Simulation summary

As measured, FePd (alloy, Fm-3m) has a saturation moment per atom of 1.685 μB (magnetic induction). Within BLYP, L10 FePd (space group P4/mmm) is found to have a net moment of 1.62 μB/atom.
monoclinic FeMnF$_5$ (space group C2/c) was studied in PBE+U, where its net moment equals 0.00 μB/atom.
Experiment gives ZnCr2Se4 (Fd-3m) a saturation moment per atom of 0.8571 μB (spinel, 2 K, magnetisation). Within DFT (PBE), ZnCr2Se4 (space group Fd-3m) is found to have a net moment of 0.86 μB/atom.
orthorhombic ordered W$_{0.5}$Mo$_{0.5}$CoAl$_2$ (space group Pmm2) was studied in DFT (PBEsol) (remark: not the ground state), where its net moment equals 0.11 μB/atom.
Within DFT (PBEsol), a sheet of vanadium(IV) sulfide (-1.2% biaxial strain in its plane) (remark: doubtful) is found to have a net moment of 0.04 μB/atom.
orthorhombic InCuF$_4$ (space group Cmmm) (+1.8% shear strain between [010] and [100]) was studied in DFT (PBE), where its net moment equals 0.03 μB/atom.
trigonal PdFeMn (space group P3m1) was studied in DFT (PBEsol) (remark: not the ground state), where its net moment equals 2.17 μB/atom.
Within DFT (PBEsol), cubic Cr$_4$AlCuS$_8$ (space group F$\bar{4}$3m) (+0.75% biaxial strain in the (001) plane) is found to have a net moment of 0.86 μB/atom.